DFT results

At the CHGNet 0.3.0 (machine-learned potential) level, vanadium(IV) oxide (VO₂) [I4₁/amd] shows a volume of 11 A^3/atom. In the lab, VO2 (P21/c) shows a volume of 9.84 Å³/atom (diffraction).

According to DFT-PBE, EuZnAlP2 [P21/m] has a volume of 20 A^3/atom.

At the DFT-PBEsol level, InN₄Sc₃ [R3̄m] (at 15 GPa) shows a change in cell volume of -6.182 %.

According to DFT-r2SCAN, Mn2SeTe [P2/m] (-1.5% uniaxial strain along [001]) has a volume of 22 A^3/atom.

At the rev-vdW-DF2 level, SeTeV [P6̄m2] ((0001) biaxial strain, ε = -3.6%) shows a volume of 21 A^3/atom.

According to DFT (LDA), Ce₂O₆Zr [P3̄m1] has a calculated bandgap of 1.8 eV.

According to DFT-PBEsol, AlN₅Sc₄ [Immm] has a lowest optical-branch frequency at the BZ center (negative for an imaginary mode) of 99.75 cm-1.

At the DFT (LDA) level, CdGa₄O₈Zn [F4̄3m] shows a conduction-band effective mass of 0.23 m_e.

At the DFT-PBE level, tungsten dinitride (WN₂) [Fd3̄m] (ε = +4.5% along [001], all other strain components zero) shows a lowest optical-branch frequency at the BZ center (negative for an imaginary mode) of 153.7 cm-1.

According to DFT (LDA), a 2D sheet of HfSSe has a VBM depth below vacuum of 5.8 eV.

According to DFT-PBE, Ba₂O₆ScTa [P4/mmm] ((110) biaxial strain, ε = +0.5%) (remark: without LO-TO splitting) has a highest optical phonon frequency at Γ of 706 cm-1.

At the revTPSS level, Pb₄S₂SeTe [Pm] (remark: doubtful: it includes the strain energy of another functional's geometry) shows a formation energy per atom of -0.5 eV atom⁻¹.

According to HSEsol, a 2D sheet of Sc₂SeTe₂ (remark: doubtful) has a VBM depth below vacuum of 5.8 eV.

At the DFT-PBEsol level, L21 MnNi₂Sn shows a magnetic moment per atom of 1.0 Bohr magnetons per atom. In experiments on it, the saturation moment per atom is 1.01 μB (Heusler, 10 K).

According to rev-vdW-DF2, AsB₂N [C2/m] (with the lattice vectors of B₂NP) has a density of states within about 0.2 eV of the Fermi energy of 0.245 states/eV per atom.

According to PET-OMat-S (machine-learned potential), MnFe2 [P-3m1] (remark: without LO-TO splitting) has a highest optical phonon frequency at Γ of 237 cm-1.

At the PBE+U level, lead zirconium oxide (PbZrO₃) [Pm3̄m] (with the lattice vectors of PbTiO₃) shows a conduction-band effective mass of 0.25 m_e.

According to PET-OMat-S (machine-learned potential), IrO2 [Pa-3] (remark: without LO-TO splitting) has a highest optical phonon frequency at Γ of 666 cm-1. As measured, IrO2 (rutile, P42/mnm) has a highest zone-centre phonon of 752 cm⁻¹ (Raman scattering).

At the CHGNet 0.3.0 (machine-learned potential) level, C₂NbSi [P3m1] (+1.5% axial strain in the [11̄00] direction) shows a volume of 12 A^3/atom.

According to DFT-PBE, FeGe₂Pt [P2₁] ((001) biaxial strain, ε = +1.2%) has a largest single-site spin moment (m_max) of 1.728 μ_B, an elastic strain energy of 1.487 meV/atom and a ⟨σ_∥⟩ (tension positive) of 1.355 GPa.

According to MACE-MPA-0 (machine-learned potential), CNTi₂ [P3̄m1] (+2.25% axial strain in the [0001] direction) has a volume of 10 A^3/atom.

According to DFT-r2SCAN, S₈Sn₂TiZr [C2/m] ((001) biaxial strain, ε = -3.6%) has a calculated direct band gap of 0.385 eV.

At the SevenNet-0+D3(BJ) (machine-learned potential) level, Ga₃In₅S₃Se₅ [Pm] (remark: without LO-TO splitting) shows a highest optical phonon frequency at Γ of 295 cm-1.

According to DFT-PBEsol, Pb₄SSeTe₂ [P2/m] (remark: doubtful) has a conduction-band effective mass of 0.13 m_e.